Computed values

* BaS [P6₃/mmc, #194]: HSEsol volume 32.0 Å^3/atom; vs experimental value: BaS (Fm-3m): volume 32.58 Å³/atom (diffraction)